Crystal, Space group, Method, Volume [Å³ per atom], measured
α′-Ag3In, Pm-3m, optB88-vdW, 19.1, volume 17.79 Å³/atom (diffraction)